- CaPdZnGa2 (I-4m2, no. 119): r²SCAN V/N 19 A^3/atom
- Y2AlN (C2/m, no. 12): PET-OMat-S (machine-learned potential) V/N 20 A^3/atom
- Sc3AlN4 (C2/m, no. 12): r²SCAN V/N 11 A^3/atom
- antiperovskite Ca3SnO, +2.25% biaxial strain in the (110) plane: r²SCAN V/N 23 A^3/atom [experiment: unstrained Ca3SnO (Pm-3m): volume = 22.59 Å³/atom (diffraction)]
- Hf2VAu (P4/mmm, no. 123): TPSS V/N 18 A^3/atom
- CsNaI2 (P4/nmm, no. 129): HSE V/N 49 A^3/atom
- Sc2LiCuO4 (R-3m, no. 166), 1 + 1 superlattice: r²SCAN V/N 13 A^3/atom
- Fr2MnI2Cl4 (I4/mmm), -0.5% biaxial strain in the (001) plane: HSE V/N 38 A^3/atom
- SrZn5 (P6/mmm, no. 191): HSE V/N 20 A^3/atom [experiment: SrZn5 (Pnma): volume = 19.59 Å³/atom (diffraction)]
- Mg2CoZn2Cu (C2/m, no. 12): HSE V/N 15 A^3/atom
- Cu3SbTeS3 (R3m, no. 160): HSE V/N 22 A^3/atom
- MoNi4 (I4/m, no. 87): PET-OMat-S (machine-learned potential) V/N 12 A^3/atom [experiment: volume = 11.66 Å³/atom (diffraction)]
- MgNiCuZn (F-43m, no. 216), at 5 GPa: PET-OMat-S (machine-learned potential) V/N 13 A^3/atom
- MgCu2GeTe4 (I-42m, no. 121), at 2 GPa: HISS V/N 27 A^3/atom
- Sb2Se2Te (R-3m, no. 166), at 3 GPa: r2SCAN+D3(BJ) V/N 27 A^3/atom [experiment: Sb2Se2Te (R3m) at ambient pressure: volume = 28.79 Å³/atom (diffraction)]
- Be5NbO6 (C2/m): SevenNet-l3i5 (machine-learned potential) V/N 8 A^3/atom
- RuSn (Pm-3m, no. 221): GGA-PBEsol V/N 16 A^3/atom
- Ag4Ge2S2Te3Se (P1, no. 1): GGA-PBEsol V/N 26 A^3/atom
- InAs (P4_2/mnm, no. 136): GGA-PBEsol V/N 30 A^3/atom [experiment: InAs (F-43m): volume = 27.79 Å³/atom (diffraction)]
- NaAlBiH (P6_3mc, no. 186): vdW-DF-cx V/N 23 A^3/atom
- Zr3Ti3Sn2Si (P-62m): HSE V/N 20 A^3/atom
- PtPd (I4_1/amd, no. 141): GGA-PBEsol V/N 15 A^3/atom
- TiRhAg (C2/c, no. 15): PET-OMat-S (machine-learned potential) V/N 16 A^3/atom
- HfZrTiSe6 (P312, no. 149), at 2 GPa: rVV10 V/N 24 A^3/atom
- Zr4CdGa (I422, no. 97): HSE V/N 21 A^3/atom
- Si (C2/m, no. 12), at 1 GPa: PET-OMat-S (machine-learned potential) V/N 21 A^3/atom [experiment: Si (Fd-3m) at ambient pressure: volume = 20.02 Å³/atom (300 K, diffraction)]
- Sr4MgS5 (I4/mmm, no. 139): GGA-PBEsol V/N 25 A^3/atom
- MgAg5 (F-43m, no. 216): HISS V/N 19 A^3/atom
- InVO4 (Cmcm), +1.6% uniaxial strain along [100]: DFT-LDA V/N 13 A^3/atom [experiment: unstrained InVO4 (Cmcm): volume = 13.53 Å³/atom (diffraction)]
- Ge5S3Se2 (C2/m, no. 12): GGA-PBEsol V/N 20 A^3/atom
- LaBiO2Te (I4mm, no. 107): SCAN+rVV10 V/N 21 A^3/atom
- Si2CGe (I-42d, no. 122), -0.75% biaxial strain in the (001) plane: PET-OMat-S (machine-learned potential) V/N 15 A^3/atom